Calculated properties

- TiSn<sub>2</sub>NbTe<sub>8</sub> (titanium tin niobium telluride) in P3m1: LDA N(E) within ~0.4 eV of E<sub>F</sub> 0.595 states/eV per atom
- chalcopyrite CuBSe<sub>2</sub> in I-42d, under 3 GPa pressure: DD-RSH-CAM computed E<sub>g</sub> (direct) 2.529 eV
- SO2 in P42/mnm: HSE06+D3(BJ) (remark: doubtful: it includes the strain energy of another functional's geometry) total energy with respect to the Aea2 structure 1347 meV atom⁻¹
- RhPd intermetallic in I4<sub>1</sub>/amd, uniaxial strain ∥ [001]: +2%: TM volume 14.3 Å3/atom
- MnFe2Pb3 in Cmmm: PET-OMat-S (machine-learned potential) (remark: without LO-TO splitting) highest phonon wavenumber at q = 0 (without LO–TO splitting) 209 cm^-1
- Ba4Ge3O10 in I4/mmm: r²SCAN volume 13.2 Å3/atom
- MnBiO4 in I41/amd, spins up-down-up-down: r²SCAN0 magnetic moment 0.00 μ_B/atom
- YTiTaO<sub>6</sub> (yttrium titanium tantalate) in P4<sub>2</sub>nm: HSE06 computed E<sub>g</sub> (direct) 3.819 eV
- C44H34N2S6 in P-1: rMGGAC (remark: doubtful: the gap is so narrow that the bands may be inverted) electron effective mass 0.30 m₀
- Fe<sub>3</sub>MnSi<sub>4</sub> (iron manganese silicide) in R3: HSE06 N(E) within ~0.2 eV of E<sub>F</sub> 0.133 states/eV per atom, spin polarization P close to the Fermi level 55.93 %, maximum site-projected spin moment 3.269 Bohr magnetons
- ordered Cs<sub>2</sub>Rb<sub>0.5</sub>K<sub>0.5</sub>P in P-6m2: HSE06 volume 43.4 Å3/atom
- WN in I41md: HSE06 volume 10.0 Å3/atom [lab value: WN (P-6m2): volume = 10.23 Å³/atom (diffraction)]